DFT results

ordered Si0.5Ge0.375Sn0.125 in No. 6, biaxially strained by +1% in the (001) plane
functional: PBEsol
strain energy: 2.214 meV/atom
avg. in-plane stress (+ = tension): 1.646 GPa

CeAg2Ge2 in I4/mmm
functional: PET-OMat-S (machine-learned potential)
volume: 20.8 Å3/atom
measured: volume = 20.30 Å³/atom (diffraction)